Crystal	Space group	System	Theory	Atomic volume [Å³/atom]	experiment
Ga4PAs2Sb	P1	-	GFN1-xTB (tight binding)	24.8	-
hexagonal Nb1 P1	P6$_3$/mmc	-	DFT-r2SCAN	16.2	-
orthorhombic tridymite (SiO$_2$)	C222$_1$	-	Tersoff (force field)	15.7	volume 15.08 Å³/atom (diffraction)
monoclinic Fe2 Ga1 N1	P2$_1$	+2% biaxial strain parallel to (010)	DFT-PBEsol	10.6	-
Si	Pm-3m	-	DFT-PBEsol	15.9	Si (Fd-3m): volume 20.02 Å³/atom (diffraction)
Al3B3N5As	P3m1	-	rev-vdW-DF2	12.9	-
tetragonal Co2 La1 Si2 Y1	P4mm	under 2 GPa pressure	DFT-PBEsol	17.6	-
rhombohedral Au1 Cu1 O2	R$\bar{3}$m	-	DFT-PBE	14.7	-
Co3PtSi8	Cmmm	at 4 GPa	DFT-PBE	13.3	-
orthorhombic Ga1 Pt3 Sn1 Zn3	Amm2	-	PET-OMAD-S (machine-learned potential)	15.3	-
Mg2Pb	Fm-3m	-	DFT-r2SCAN	26.4	volume 26.62 Å³/atom (diffraction)
orthorhombic Cu2 Mg1 O4 Zn1	Pmmm	-	MACE-MPA-0 (machine-learned potential)	9.7	-
hexagonal Hg1 In1 O2	P6$_3$/mmc	-	MACE-MPA-0 (machine-learned potential)	16.6	-
orthorhombic ordered AlP$_{0.8}$As$_{0.2}$	Imm2	-1% uniaxial strain parallel to [100]	PET-MAD-S 1.6 (machine-learned potential)	20.9	-
face-centered cubic Ta	-	-	DFT-r2SCAN	18.7	Ta (P-421m): volume 18.34 Å³/atom (diffraction)
Pt2Al3	P-3m1	-	DFT-PBE	16.3	-
trigonal ordered Sn$_{0.375}$Ge$_{0.375}$Si$_{0.25}$	P3m1	under 6 GPa pressure	DFT-PBE	24.7	-
orthorhombic O5 Ta2	Cmmm	-	PET-OMat-S+D3(BJ) (machine-learned potential)	14.0	O5 Ta2 (Pmmm): volume 12.73 Å³/atom (diffraction)
orthorhombic B2 C1 Si1 Zn1	Pmn2$_1$	under 4.5 GPa pressure	DFT-PBEsol	11.4	-
monoclinic N2 O1 Si1 Ti1	P2$_1$	+3% biaxial strain parallel to (001)	DFT-r2SCAN	14.5	-
tetragonal Co2 Fe1 Ni4 Pt1	P4mm	-	MACE-MPA-0 (machine-learned potential)	11.7	-
cubic Cs1 I1	Fm$\bar{3}$m	+3% biaxial strain parallel to (001)	DFT-PBE	63.9	unstrained Cs1 I1 (Pm-3m): volume 47.62 Å³/atom (diffraction)
orthorhombic Ge1 Si5 W3	Fmm2	under 2.5 GPa pressure	SevenNet-0 (machine-learned potential)	13.8	-
rhombohedral ordered GaAs$_{0.8}$Sb$_{0.2}$	R3m	+1.2% uniaxial strain parallel to [0001]	DFT-PBEsol	24.0	-
trigonal ordered Hg$_{0.5}$Zn$_{0.5}$S	P3m1	under 4 GPa pressure	DFT (LDA)	20.5	-
WC	P63/mmc	-	PET-MAD-S 1.6 (machine-learned potential)	10.5	WC (P-6m2): volume 10.38 Å³/atom (diffraction)
trigonal ordered Ge$_{0.75}$Si$_{0.25}$	P3m1	-4.5% biaxial strain parallel to (0001)	PW91	21.2	-
trigonal Ca2 F1 N1	P$\bar{3}$m1	-	DFT-PBEsol	15.4	-
cubic quadruple perovskite Mn$_7$CdO$_{12}$	-	-	PBE+U	10.5	-
stannite Cu$_2$ZnSnSe$_4$	-	-	MACE-MPA-0 (machine-learned potential)	23.9	volume 22.93 Å³/atom (diffraction)
tetragonal Ag1 In1	P4/mmm	+1% biaxial strain parallel to (110)	DFT-PBEsol	19.9	-
wurtzite ZnS	P63mc	-2.4% biaxial strain in the (0001) plane	DFT-PBE	19.5	unstrained ZnS (P63mc): volume 19.81 Å³/atom (diffraction)